First-principles data

BiK5MoO4 (space group P21) by r²SCAN → volume 26.5 A^3/atom
CuNiPt3Y (space group P-6m2) by r²SCAN → density 13.36 g/cm³, energy above the lowest-energy combination of other phases 62 meV atom⁻¹, E_coh 5.60 eV atom⁻¹, D(E_F) 0.63 per eV per atom
BiCl4O4Y3 (space group Pmm2) by HSE → calculated smallest direct band-gap energy E_g,dir 5.38 eV
2H-PbI2 (space group P-3m1) by HSE → calculated smallest direct band-gap energy E_g,dir 2.91 eV; vs experiment: band gap 2.3 eV
CdIK (space group P4/nmm) by HSE → volume 56.2 A^3/atom
As2Cu2KSm (space group P-3m1) by r²SCAN → enthalpy of formation -0.82 eV atom⁻¹
NaO2Sc (space group Cmme) by r2SCAN+rVV10 → density 3.68 g/cm³, energy above the lowest-energy combination of other phases 23 meV atom⁻¹, E_coh 5.90 eV atom⁻¹
BaCs3SbTe (space group P3m1) by r²SCAN → enthalpy of formation -1.07 eV atom⁻¹
Cl3FInK (space group Pmmn) by r²SCAN → density 2.75 g/cm³, E_coh 3.31 eV atom⁻¹
Ge2Ho2Mg (space group P4/mbm), element: Mg by r²SCAN → average screening-induced shift of the magnesium 2p3/2 level 0.34 eV
Au2Mo (space group P6/mmm) by r²SCAN → density 15.83 g/cm³, energy above the lowest-energy combination of other phases 316 meV atom⁻¹, E_coh 3.82 eV atom⁻¹, D(E_F) 0.36 per eV per atom
LuRh4Sc5 (space group P4/mmm) by GGA-PBEsol → magnetization M 0.00 Bohr magnetons per atom
AgCO2 (silver oxalate) (space group P21/c) by r2SCAN+rVV10 → total (electronic + ionic) dielectric constant 7.8
HfS2 (space group Pnma) by derived from perturbation theory for the dielectric response (r2SCAN) → greatest of the three principal refractive indices 3.05, largest principal value of Z*(Hf) 6.76 e
Li3SbS3 (lithium thioantimonite) (space group R3m) by r²SCAN (remark: without LO-TO splitting) → highest-frequency Γ mode without LO–TO splitting 356 cm-1
BK3P2 (space group P21/c) by r2SCAN+rVV10 → enthalpy of formation -0.53 eV atom⁻¹
Cu3LiS8 (space group C2/m) by r²SCAN → minimum plasma frequency over polarization directions 2.74 eV, flat-surface absorptance averaged over the solar spectrum 47 %, plasmonic FOM (−Re ε/Im ε) at 633 nm 0.88, spectral reflectance at 633 nm 44 %, light transmittance τ_v of a layer of thickness 10 nm under daylight illumination 86 %, difference in reflectivity between polarization directions at a wavelength of 633 nm 47 points
MgIn2Se4 (magnesium indium selenide) (space group R-3m) by r2SCAN with independent particles and rev-vdW-DF2's gap, where absorption reaches 1 per μm → optical absorption edge taken at α = 1 μm⁻¹ 1.06 eV
Hf3Ir2Si3 (space group Cmcm) by a learned potential, quasi-harmonic to first order, on a structure that the potential relaxed and DFT didn't → coefficient of linear thermal expansion parallel to c at 300 K (machine learning force field) 8.9 ×10⁻⁶ K⁻¹
TbNi2Sn2 (space group P4/nmm) by r²SCAN → enthalpy of formation -0.51 eV atom⁻¹
fluorite-type cobalt disilicide (space group Fm-3m) by r²SCAN → pressure coefficient of the highest zone-center phonon frequency 3.42 cm⁻¹ per GPa, Grüneisen parameter γ of the highest Γ-point mode 1.94, pressure slope dν/dP of the highest-wavenumber Raman band 3.59 cm⁻¹ per GPa, lowest Grüneisen coefficient of Brillouin-zone-centre vibrations with frequencies exceeding 50 cm⁻¹ 1.94, bulk modulus B under hydrostatic conditions 197 GPa, highest Γ-point phonon frequency without LO–TO splitting 348 cm-1
Lu4Se3S (space group R-3m) by r²SCAN → density 9.38 g/cm³, E_coh 5.33 eV atom⁻¹, D(E_F) 0.339 per eV per atom
BaAcAgO3 (space group R3m) by r²SCAN → density 6.69 g/cm³, E_coh 5.27 eV atom⁻¹
GaO3Sc (space group C2/m) by r²SCAN → density 4.59 g/cm³, energy above the lowest-energy combination of other phases 0 meV atom⁻¹, E_coh 6.05 eV atom⁻¹
Br4Ge2ITl (space group I4/mcm) by r2SCAN+rVV10 → density 5.22 g/cm³, energy above the lowest-energy combination of other phases 34 meV atom⁻¹, E_coh 2.83 eV atom⁻¹
Re3BeAlSi4 (space group Imm2) by DFT-LDA → TD-DFT optical penetration depth δ_p at λ = 30.4 nm 69.0 nm, TD-DFT optical penetration depth δ_p at λ = 58.4 nm 11.6 nm, 30.4 nm reflectivity calculated with time-dependent DFT 0.34 %, 58.4 nm reflectivity calculated with time-dependent DFT 42.4 %
Zn2GeSe4 (space group I-4) by HSE → calculated smallest direct band-gap energy E_g,dir 2.05 eV
Li2P2S6 (space group C2/m) by r2SCAN+D4 → total (electronic + ionic) dielectric constant 9.1
PbZnTe2 (space group R3m) by HSE → calculated band-gap energy 1.15 eV
AlLa3 (space group Pm-3m) by GGA-PBEsol → electron-phonon resistivity at 300 K along the direction of highest conductivity 89.87 μΩ·cm, electrical resistivity anisotropy ratio (max/min) 1.00, electron-phonon resistivity at 77 K in the Ziman approximation 20.38 μΩ·cm, temperature coefficient of the phonon-limited resistivity at 300 K 0.34 % per K, Drude scattering time τ at 300 K 2.8 fs, plasma frequency (PBEsol) 4.44 eV
C2MoSc (space group P63/mmc) by linear response in PBEsol → λ 1.81
SnZr3 (space group Cmcm) by a learned potential, at 300 K with vibrations, on a structure that the potential relaxed and DFT didn't → vibrationally corrected equilibrium volume at 300 K (machine learning interatomic potential) 22.05 A^3/atom; vs experiment: SnZr3 (Pm-3n): volume 22.31 Å³/atom (diffraction)